We ran PBE on Mg2ZnO3 (C2/m) (+1.5% biaxial strain in the (001) plane) and found that its mean electron mass is 0.28 electron masses.
We ran LDA on geikielite (TiMgO3) and found that its calculated band gap is 3.54 eV. Experiment gives it a band gap of 3.7 eV (298 K).
When RuHgP2 (R3m) is calculated with r2SCAN, the density of states within about 0.2 eV of the Fermi level is 0.741 states/eV per atom and the mean Fermi velocity is 3.984 10⁵ m/s.
We ran rSCAN on TaRuS4 (P21/c) and found that its density of states within about 0.4 eV of the Fermi level is 0.481 states/eV per atom.
We ran PET-OMat-S (machine-learned potential) on Ir2PdPtSi4 (Pm) and found that its shear modulus (Hill average) is 81.62 GPa and its Young's modulus (Hill average) is 213.6 GPa.
We ran LDA on NiPt2Fe (P4/mmm) and found that its net moment is 1.18 μB per atom.
We ran PET-OMat-S (machine-learned potential) on In4P2NSb (R3m) (+1% (0001) biaxial strain, out-of-plane dimension fixed) and found that its energy relative to the unstrained cell is 1.913 meV/atom and its mean in-plane stress, positive in tension is 1.149 GPa.
When V2MnAs2O10 (Fdd2) is calculated with PBE+U, the volume is 12.2 Å³ per atom.
When rock-salt HfN (Fm-3m) is calculated with LDA, the volume is 11.1 Å³ per atom. As measured, it has a volume of 11.53 Å³/atom (diffraction).
We ran PBE on SnRb2BrClI4 (I4mm) (in the unit cell of Cs2SnBrClI4) (remark: doubtful) and found that its hole mass (harmonic mean over directions) is 0.963 m_e.
We ran PBEsol on VHfO4 (Cmmm) (ε_[001] = +1.5%, uniaxial) and found that its volume is 11.1 Å³ per atom.
We ran PBE on LiAlO2 (P63/mmc) and found that its lowest optical phonon at the zone centre (negative if imaginary) is -222.8 cm⁻¹.
We ran r2SCAN on calcite-type NaNO3 (at a pressure of 4 GPa) and found that its mean electron mass is 2.72 electron masses.
When ZnGaInO4 (R3m) is calculated with PBE (remark: doubtful), the mean electronic relative permittivity is 4.668 and the long-wavelength refractive index (mean over directions) is 2.161. Experimentally, ZnGaInO4 (phase not stated) has an electronic permittivity of 3.6.
When Sn2CuPd (P-3m1) is calculated with SevenNet-0 (machine-learned potential), the energy of formation is -0.29 eV per atom.
We ran PBE on GaTaSe4 (Cmmm) and found that its density of states within about 0.2 eV of the Fermi level is 0.191 states/eV per atom.